HSE06 hybrid DFT gives Cd2ZnS2Se (space group Imm2) a calculated smallest direct gap of 2.227 eV. DFT (PBEsol) gives the (11-20) surface of ZnSiCS (space group R3m) (6.6-Å-thick slab) a calculated smallest direct gap of 1.374 eV. HSE06 hybrid DFT predicts that In2PAs (space group R3m) has a calculated smallest direct gap of 0.595 eV. DFT-LDA gives the (101) surface of bismuth oxyselenide (space group I4/mmm) (11.1-Å-thick slab) a calculated smallest direct gap of 1.411 eV. HSEsol predicts that the (111) surface of cuprite cuprous oxide (12.1-Å-thick slab) has a calculated smallest direct gap of 1.822 eV. As measured, bulk Cu2O (cuprite, Pn-3m) has a band gap of 2.17 eV. HSE06 hybrid DFT predicts that the (11-20) surface of ordered Cd0.5Zn0.5O (space group P3m1) (6.9-Å-thick slab) has a calculated smallest direct gap of 2.230 eV. PBE0@PBE predicts that the (11-20) surface of ordered Cd0.5Zn0.5Te (space group P3m1) (6.6-Å-thick slab) has a calculated smallest direct gap of 3.378 eV. HSE06 hybrid DFT gives the (11-20) surface of ordered Mg0.5Cd0.5S0.5Se0.5 (space group R3m) (6.2-Å-thick slab) a calculated smallest direct gap of 3.229 eV. DFT (PBEsol) gives chalcopyrite magnesium silicon arsenide (space group I-42d) a calculated smallest direct gap of 1.058 eV. Measurements on it find a band gap of 1.83 eV. LAK predicts that the (100) surface of ordered Ge0.5Si0.5O2 (space group Pmn2_1) (8.4-Å-thick slab) has a calculated smallest direct gap of 1.847 eV. DFT (PBEsol) predicts that the (10-11) surface of corundum-type In2O3 (space group R-3c) (9.2 Å film) has a calculated smallest direct gap of 0.856 eV. In experiments on bulk In2O3 (cubic, Ia-3), the band gap is 2.8 eV. HSE06 hybrid DFT gives the (100) surface of ordered Zr0.5Ti0.5O2 (space group I-4m2) (3.9-Å-thick slab) a calculated smallest direct gap of 5.553 eV. As measured, bulk Zr0.5Ti0.5O2 (alloy, Pbcn) has a band gap of 3.65 eV (diffuse reflectance at room temperature).